[r2SCAN] Zr4W in I4/m, on the lattice of Ti4W (remark: without LO-TO splitting): highest optical phonon frequency at Γ = 244 cm-1
[HSE06] trigonal BaNi₂As₂ (barium nickel arsenide) in P3̄m1: volume per atom = 20 A^3/atom
[HISS] tetragonal Pd₃Au intermetallic in I4/mmm, 2 GPa (remark: doubtful: it relaxed to a cell whose proportions differ from the given one's by over 8%; without LO-TO splitting): highest optical phonon frequency at Γ = 202 cm-1
[DD-RSH-CAM] tetragonal indium antimonate in I4₁/amd: calculated bandgap = 3.4 eV
[r2SCAN] RbPtO6Cl in P312, -1% uniaxial strain along [0001]: low-frequency dielectric constant = 8
[PBEsol] monoclinic Br₅ClN₂Y₄ in Cm: bulk elastic modulus = 19 GPa
[r2SCAN] monoclinic SrCa₄CdSe₆ (strontium calcium cadmium selenide) in C2/m, -2.4% equibiaxial strain in (010): low-frequency dielectric constant = 15
[PBEsol] orthorhombic KTiF₅ (potassium titanium fluoride) in Immm, at the lattice parameters of KZrF₅ (remark: without LO-TO splitting): highest optical phonon frequency at Γ = 648 cm-1
[MS-PBEl] rhombohedral SrAu₂Al intermetallic in R3̄m, at the lattice parameters of SrPt₂Al: density of states N(E) averaged over approximately E_F ± 0.2 eV = 0.477 states/eV per atom, mean Fermi speed = 7.340 10⁵ m/s
[PBEsol] tetragonal ZnIn₂SnN₄ (zinc indium tin nitride) in I4̄: single-crystal elastic constant C44 = 88.60 GPa, ν_H = 0.319, aggregate compressional wave velocity V_P = 5.705 km/s, transverse elastic wave velocity in the polycrystal = 2.941 km/s, elastic-constant Debye temperature T_D = 403.3 K
[MACE-MPA-0 (machine-learned potential)] rhombohedral LiMg₃Ge₈ (lithium magnesium germanide) in R3̄m: bulk elastic modulus = 51 GPa
[rMS-RPBEl] Ca2Au in Cmce, -0.5% uniaxial strain along [100]: calculated bandgap = 0.0 eV
[LDA] Mn2GaC MAX phase in P63/mmc: density of states N(E) averaged over approximately E_F ± 0.2 eV = 0.726 states/eV per atom, spin polarisation in the vicinity of the Fermi level = -6.99 %, maximum spin magnetic moment on a single atom = 1.392 μ_B; vs experiment: Mn2GaC (P63/mmc): ordered moment 1.51 μB (film, 150 nm, for Mn, 300 K, neutron diffraction)
[PBEsol] HfZr5Rh4Cu2 in I4mm: ΔE_f = -0.6 eV atom⁻¹
[HSE06] Ta2V4CN2 in C2: calculated bandgap = 0.0 eV
[SevenNet-0+D3(BJ) (machine-learned potential)] alpha-N in Pa-3 (remark: doubtful: the result may have an error that comes from the set-up or the analysis): lowest optical-branch frequency at the BZ center (negative for an imaginary mode) = -31.86 cm-1
[OFR2] Ba2Pd2SiGe5 in Amm2: density of states N(E) averaged over approximately E_F ± 0.2 eV = 0.359 states/eV per atom
[HSE12s] spinel nickel germanate, 16 GPa (remark: without LO-TO splitting): highest optical phonon frequency at Γ = 871 cm-1
[HSE06] triclinic Pb₂HfTiSe₆ (lead hafnium titanium selenide) in P1̄: volume per atom = 28 A^3/atom
[MACE-MPA-0 (machine-learned potential)] tetragonal ordered Sn₀.₆Si₀.₄ in I4₁/amd: ΔE_f = 0.1 eV atom⁻¹
[DD-r2SCANH+SOC] monoclinic AlGaTe₃ (aluminum gallium telluride) in P2₁/m: calculated lowest direct band-gap energy E_dir = 1.480 eV
[r2SCAN+D4] Na3Ba2CaP2Bi in Amm2 (remark: doubtful): low-frequency dielectric constant = 23
[AM05] Nb3Cu2 in I4/mmm, at 4 GPa: density of states N(E) averaged over approximately E_F ± 0.2 eV = 0.613 states/eV per atom
[HSE06] InAl2N3 in Imm2, +3.6% biaxial strain in the (001) plane: calculated lowest direct band-gap energy E_dir = 2.955 eV
[LDA] trigonal In₂Ga₃AlN₆ (indium gallium aluminum nitride) in P3m1: calculated bandgap = 0.7 eV
[SevenNet-l3i5 (machine-learned potential)] LuCu2 in Fd-3m: volume per atom = 16 A^3/atom
[r2SCAN] rhombohedral TaV₂MoO₆ (tantalum vanadium molybdenum oxide) in R3, 5 GPa (remark: doubtful): magnetization M = 0.3 μB per atom
[LDA] L10 AuCu, -2.4% strain applied along the [001] axis: density of states N(E) averaged over approximately E_F ± 0.2 eV = 0.292 states/eV per atom
[HSE06+D3(BJ)] trigonal ordered NbS₀.₇₅Se₁.₂₅ in P3m1: density of states N(E) averaged over approximately E_F ± 0.4 eV = 0.604 states/eV per atom
[r2SCAN] rhombohedral ordered Mg₀.₅Zn₀.₅O in R3̄m: ΔE_f = -2.3 eV atom⁻¹
[rMS-RPBEl] trigonal Be₂Cd₂SSe₃ in P3m1: directionally averaged hole effective mass (harmonic mean) = 0.431 m_e
[r2SCAN] tetragonal C₄Mo₃N₂Ti₃ in P4mm, at the lattice parameters of Ti₃Ta₃C₄N₂: mean nearest-neighbor separation = 2.143 angstrom, mean distance between the molybdenum site and the 6 closest atoms = 2.190 angstrom